We ran DFT (r2SCAN) on rhombohedral Al4Co2Tc (space group R-3m, #166) and found that its maximum magnetic moment on an individual atom is 1.06 μB, its magnetization is 0.00 T, its absolute value of the spin polarization at EF is 0.00 % and its lowest energy among non-FM spin configurations, referenced to FM is -13 meV per magnetic atom.
We ran DFT (r2SCAN) on orthorhombic Cu3La4Si (space group Pmm2, #25) and found that its maximum magnetic moment on an individual atom is 0.17 μB, its magnetization is 0.00 T, its absolute value of the spin polarization at EF is 0.00 % and its lowest energy among non-FM spin configurations, referenced to FM is -5 meV per magnetic atom.
We ran DFT (r2SCAN) on WMo2O6 (space group P42/mnm) and found that its maximum magnetic moment on an individual atom is 0.84 μB, its magnetization is 0.00 T and its lowest energy among non-FM spin configurations, referenced to FM is -48 meV per magnetic atom.
When Hf5Ga3 (space group P63/mcm) is calculated with r²SCAN+rVV10 (remark: the magnetic order is undecided), the maximum magnetic moment on an individual atom is 0.15 μB, the magnetization is 0.06 T and the absolute value of the spin polarization at EF is 0.00 %.
As measured, Dy (P63/mmc) has an ordered moment of 9.5 μB (hexagonal, for Dy, neutron diffraction) and a saturation magnetisation of 3.657 T (0 K). We ran DFT (r2SCAN) on hcp Dy (remark: 4f moments left out; the magnetic order is undecided) and found that its maximum magnetic moment on an individual atom is 0.35 μB, its magnetization is 0.22 T, its absolute value of the spin polarization at EF is 1 % and its lowest energy among non-FM spin configurations, referenced to FM is 1 meV per magnetic atom.
When triclinic Mo2VIn18O36 (space group P1, #1) is calculated with DFT (r2SCAN) (remark: the magnetic order is undecided), the maximum magnetic moment on an individual atom is 0.58 μB, the magnetization is 0.02 T and the lowest energy among non-FM spin configurations, referenced to FM is 0.0 meV per magnetic atom.
We ran r²SCAN+rVV10 on In24CrAs7Te24 (space group Cm) and found that its maximum magnetic moment on an individual atom is 3.70 μB, its magnetization is 0.00 T and its lowest energy among non-FM spin configurations, referenced to FM is -10 meV per magnetic atom.
We ran DFT (r2SCAN) on hexagonal GaFe3Nb2 (space group P6_3/mmc, #194) and found that its maximum magnetic moment on an individual atom is 2.41 μB, its magnetization is 0.00 T, its absolute value of the spin polarization at EF is 0.00 % and its lowest energy among non-FM spin configurations, referenced to FM is -34 meV per magnetic atom.
We ran hybrid DFT (HSE06) on monoclinic VRh3Fe4Zn4O16 (space group C2/m, #12) and found that its maximum magnetic moment on an individual atom is 4.05 μB, its magnetization is 0.08 T and its lowest energy among non-FM spin configurations, referenced to FM is -22 meV per magnetic atom.
When monoclinic Cu8Sr8ClF31 (space group Cm, #8) is calculated with r²SCAN+U (remark: the magnetic order is undecided), the maximum magnetic moment on an individual atom is 0.80 μB, the magnetization is 0.00 T and the lowest energy among non-FM spin configurations, referenced to FM is -0.6 meV per magnetic atom.
We ran DFT (r2SCAN) on orthorhombic Ga3Sc4Si (space group Pmm2, #25) (remark: the magnetic order is undecided) and found that its maximum magnetic moment on an individual atom is 0.07 μB, its magnetization is 0.04 T, its absolute value of the spin polarization at EF is 0.00 % and its lowest energy among non-FM spin configurations, referenced to FM is 1 meV per magnetic atom.
When triclinic FeCa16Si7O32 (space group P1, #1) is calculated with DFT (r2SCAN) (remark: the magnetic order is undecided), the maximum magnetic moment on an individual atom is 2.76 μB, the magnetization is 0.07 T and the lowest energy among non-FM spin configurations, referenced to FM is 0.0 meV per magnetic atom.
When trigonal CrCaTeO6 (space group P-31c, #163) is calculated with r²SCAN+rVV10, the maximum magnetic moment on an individual atom is 1.63 μB, the magnetization is 0.00 T and the lowest energy among non-FM spin configurations, referenced to FM is -1 meV per magnetic atom.
When triclinic MoSn3Zn4P16O48 (space group P1, #1) is calculated with DFT (r2SCAN) (remark: the magnetic order is undecided), the maximum magnetic moment on an individual atom is 2.19 μB, the magnetization is 0.05 T and the lowest energy among non-FM spin configurations, referenced to FM is 0.0 meV per magnetic atom.
We ran DFT (r2SCAN) on rhombohedral Nb15Sr24TeO64 (space group R3m, #160) (remark: the magnetic order is undecided) and found that its maximum magnetic moment on an individual atom is 0.20 μB and its magnetization is 0.01 T.
We ran DFT (r2SCAN) on orthorhombic GaCuMn (space group Imma, #74) and found that its maximum magnetic moment on an individual atom is 4.01 μB, its magnetization is 0.00 T, its absolute value of the spin polarization at EF is 0.00 % and its lowest energy among non-FM spin configurations, referenced to FM is -103 meV per magnetic atom.
When monoclinic PtFeSb4 (space group P2_1/c, #14) is calculated with DFT (r2SCAN), the maximum magnetic moment on an individual atom is 1.62 μB, the magnetization is 0.00 T, the absolute value of the spin polarization at EF is 0.00 % and the lowest energy among non-FM spin configurations, referenced to FM is -64 meV per magnetic atom.
We ran DFT (r2SCAN) on Co14Ni (space group P42/mnm) and found that its maximum magnetic moment on an individual atom is 2.04 μB, its magnetization is 1.91 T, its absolute value of the spin polarization at EF is 77 % and its lowest energy among non-FM spin configurations, referenced to FM is 126 meV per magnetic atom.
We ran r²SCAN+rVV10 on orthorhombic Sn5Rh3La2 (space group Ibam, #72) (remark: the magnetic order is undecided) and found that its maximum magnetic moment on an individual atom is 0.24 μB, its magnetization is 0.00 T, its absolute value of the spin polarization at EF is 0.00 % and its lowest energy among non-FM spin configurations, referenced to FM is -1 meV per magnetic atom.
We ran DFT (r2SCAN) on orthorhombic Th2HTe3 (space group Ibam, #72) (remark: the magnetic order is undecided) and found that its maximum magnetic moment on an individual atom is 0.16 μB, its magnetization is 0.07 T and its absolute value of the spin polarization at EF is 94 %.
We ran DFT (r2SCAN) on orthorhombic Ga4Co3Li (space group Pmmm, #47) and found that its maximum magnetic moment on an individual atom is 1.00 μB, its magnetization is 0.00 T, its absolute value of the spin polarization at EF is 0.00 % and its lowest energy among non-FM spin configurations, referenced to FM is -5 meV per magnetic atom.
When triclinic Rh8Ga7PdF48 (space group P-1, #2) is calculated with r²SCAN0 (remark: the magnetic order is undecided), the maximum magnetic moment on an individual atom is 0.66 μB and the magnetization is 0.02 T.
When Co2ZrSi (space group Fm-3m) is calculated with DFT (r2SCAN), the maximum magnetic moment on an individual atom is 1.20 μB, the magnetization is 0.44 T, the absolute value of the spin polarization at EF is 100 % and the lowest energy among non-FM spin configurations, referenced to FM is 145 meV per magnetic atom.
When monoclinic Ni2Fe5 (space group C2/m, #12) is calculated with DFT (r2SCAN), the maximum magnetic moment on an individual atom is 2.98 μB, the magnetization is 2.26 T, the absolute value of the spin polarization at EF is 66 % and the lowest energy among non-FM spin configurations, referenced to FM is 118 meV per magnetic atom.
When tetragonal Al2VTi (space group P4/mmm, #123) is calculated with DFT (r2SCAN), the maximum magnetic moment on an individual atom is 1.62 μB, the magnetization is 0.00 T, the absolute value of the spin polarization at EF is 0.00 % and the lowest energy among non-FM spin configurations, referenced to FM is -98 meV per magnetic atom.
When cubic WMnCu6Se8 (space group F-43m, #216) is calculated with r²SCAN+rVV10, the maximum magnetic moment on an individual atom is 3.47 μB, the magnetization is 0.10 T, the absolute value of the spin polarization at EF is 100 % and the lowest energy among non-FM spin configurations, referenced to FM is 92 meV per magnetic atom.
In the lab, Cu0.3Ni0.7 (alloy) shows a saturation magnetisation of 0.17 T (150 K, 23.4 nm thick film, at 4.5 kOe, polarized neutron reflectometry). We ran DFT (r2SCAN) on monoclinic Cu3Ni7 (space group C2/m, #12) and found that its maximum magnetic moment on an individual atom is 0.67 μB, its magnetization is 0.44 T, its absolute value of the spin polarization at EF is 60 % and its lowest energy among non-FM spin configurations, referenced to FM is 15 meV per magnetic atom.
We ran r²SCAN+U+rVV10 on tetragonal MnCs3Cl6 (space group I4/mmm, #139) and found that its maximum magnetic moment on an individual atom is 3.74 μB, its magnetization is 0.00 T and its lowest energy among non-FM spin configurations, referenced to FM is -5 meV per magnetic atom.
When Y15VO16(O2)8 (space group Cm) is calculated with DFT (r2SCAN) (remark: the magnetic order is undecided), the maximum magnetic moment on an individual atom is 1.58 μB, the magnetization is 0.04 T and the lowest energy among non-FM spin configurations, referenced to FM is 0.0 meV per magnetic atom.
We ran DFT (r2SCAN) on triclinic ReNb12Bi3O36 (space group P1, #1) (remark: the magnetic order is undecided) and found that its maximum magnetic moment on an individual atom is 0.95 μB, its magnetization is 0.03 T and its lowest energy among non-FM spin configurations, referenced to FM is -1 meV per magnetic atom.
In the lab, Mo3Ni2O8 (P63mc) shows an ordered moment of 1.1 μB (hexagonal, polar honeycomb M2Mo3O8 type, single crystal, for Ni, 2 K, single-crystal neutron diffraction). We ran r²SCAN+U on hexagonal Mo3Ni2O8 (space group P6_3mc, #186) (remark: the magnetic order is undecided) and found that its maximum magnetic moment on an individual atom is 1.70 μB, its magnetization is 0.33 T and its lowest energy among non-FM spin configurations, referenced to FM is -1 meV per magnetic atom.
When NaGdS2 (R-3m) is measured, the saturation moment per atom is 1.8 μB (powder, 0.5 K, SQUID magnetometry). We ran DFT (r2SCAN) on NaGdS2 (space group R-3m) and found that its maximum magnetic moment on an individual atom is 6.97 μB, its magnetization is 0.00 T and its lowest energy among non-FM spin configurations, referenced to FM is -2 meV per magnetic atom.